Computed values

Formula  Symmetry  Functional  Bulk modulus B_0 [GPa]  measured
orthorhombic Mg8Ni15PdO24  Cmm2  r2SCAN+U  195  -
rhombohedral CuSc7O12  R-3  DFT-r2SCAN  178  -
tetragonal Sr2TiGeO6  P4/mmm  r2SCAN+rVV10  196  -
cubic Ba2ZrWO6  Fm-3m  DFT-r2SCAN  178  -
cubic Zr4C3  I4132  DFT-r2SCAN  176  -
tetragonal Sc4GeSe3  I4/mmm  r2SCAN+rVV10  88  -
monoclinic CsKCa6Si2As2  P2/m  DFT-r2SCAN  20  -
monoclinic Nb2Mn2FeSi  C2/m  DFT-r2SCAN  187  -
monoclinic Li4Ca3Ge2N6  C2/m  DFT-r2SCAN  99  -
Sr2FeTiO6  P4/mmm  r2SCAN+U  176  -
tetragonal Bi2Ti5O4  I4/mmm  DFT-r2SCAN  69  -
Mn4ZnC2  Pnma  DFT-r2SCAN  174  -
Hg4Ir4O13  F-43m  DFT-r2SCAN  172  -
tetragonal BaPdGe3  I4mm  DFT-r2SCAN  75  -
orthorhombic LaHg2Ga3  Cmcm  DFT-r2SCAN  64  -
monoclinic ordered In0.5Ga0.5Te  C2/c  r2SCAN+rVV10  24  -
hexagonal Ag3Sb  P63/mmc  DFT-r2SCAN  86  -
tetragonal MgHgGe2P4  I-4  r2SCAN+rVV10  76  -
triclinic Zr3SbO8  P1  DFT-r2SCAN  179  -
Sr5In  Cmcm  DFT-r2SCAN  15  -
rhombohedral KTi4O3N2  R-3m  r2SCAN+rVV10  199  -
monoclinic In32Sn2Bi30O  Pm  r2SCAN+rVV10  35  -
monoclinic IrPdAs4  P21/c  r2SCAN+rVV10  145  -
orthorhombic diiron carbide  Pnnm  DFT-r2SCAN  236  -
cubic Zr6Pd16Ga7  Fm-3m  DFT-r2SCAN  165  -
Hg5Cd11P32  P1  r2SCAN+rVV10  65  -
Ga6ThTe8  P-3m1  r2SCAN+D4  22  -
fergusonite holmium orthoniobate  -  DFT-r2SCAN  159  bulk modulus 185 GPa (fergusonite, monoclinic, 300 K, high-pressure powder XRD)
monoclinic Ta2Mo4C5  P2/m  DFT-r2SCAN  333  -
defect chalcopyrite mercury indium selenide  -  r2SCAN+rVV10  34  -
cubic ordered W0.875Mo0.125  Im-3m  DFT-r2SCAN  314  -
monoclinic sodium cerate  C2/c  DFT-r2SCAN  69  -